Simulation summary

Formula, Symmetry, System, Method, Remark, Result, experimental value
Ca2ZnO3, Immm, "neutral O vacancy (site 1 of 2), 30-atom cell", GW (G₀W₀@r2SCAN), doubtful, calculated widest gap near the Fermi level 2.178 eV, -
Zn20S4TeSe15, P1, -, GW (G₀W₀@r2SCAN), -, calculated widest gap near the Fermi level 2.501 eV; calculated gap between filled and empty levels 2.501 eV, -
Ga5As4Sb, I-4, "neutral Sb interstitial, 40-atom cell", HSE06, -, calculated widest gap near the Fermi level 0.548 eV; calculated gap between filled and empty levels 0.000 eV, -
monoclinic Ca2NiWO6, No. 14, "nitrogen replacing oxygen (site 3 of 3), substitution level 1/24", HSE06, -, calculated widest gap near the Fermi level 1.414 eV; calculated gap between filled and empty levels 1.414 eV; net spin moment of the cell 7 μB; largest spin moment on one atom 1.748 μB, -
monoclinic BaPb2Ti3O9, No. 6, "neutral barium-on-lead antisite defect (site 1 of 2), cell size N_atoms = 30", HSE06, -, calculated widest gap near the Fermi level 3.248 eV; calculated gap between filled and empty levels 3.248 eV, -
monoclinic Y3Sc2GaN6, No. 8, -, HSE06, -, calculated widest gap near the Fermi level 1.718 eV; calculated gap between filled and empty levels 1.718 eV, -
hexagonal Na3Ca3InP4, No. 186, "tin replacing indium, substitution level 1/4", HSE06, "doubtful: the k-mesh, or the interpolation on it, may be too coarse", calculated widest gap near the Fermi level 1.348 eV, -
monoclinic ordered ZnS0.5Se0.5, No. 6, "neutral selenium-on-sulfur antisite defect (site 3 of 4), cell size N_atoms = 32", HSE06, -, calculated widest gap near the Fermi level 2.608 eV; calculated gap between filled and empty levels 2.608 eV, -
perovskite ZnGeO3, No. 62, "phosphorus replacing oxygen (4-fold site), substitution level 1/24", PBEsol, -, calculated widest gap near the Fermi level 0.251 eV; calculated gap between filled and empty levels 0.251 eV, -
orthorhombic KCuHfS3, No. 63, "neutral vacant copper site, cell size N_atoms = 36", AM05, -, calculated widest gap near the Fermi level 0.865 eV; calculated gap between filled and empty levels 0.000 eV, "KCuHfS3 (Cmcm): optical gap 1.7 eV (roughly, at an unstated temperature, by diffuse reflectance, on a powder)"
monoclinic InGaAl4As6, No. 8, "neutral vacant arsenic site (site 1 of 6), cell size N_atoms = 36", r2SCAN, -, calculated widest gap near the Fermi level 0.590 eV; calculated gap between filled and empty levels 0.363 eV, -
monoclinic BaPdAsO5, No. 15, "carbon replacing arsenic, substitution level 1/4", HSE06, doubtful, calculated widest gap near the Fermi level 1.441 eV; net spin moment of the cell 1 μB, -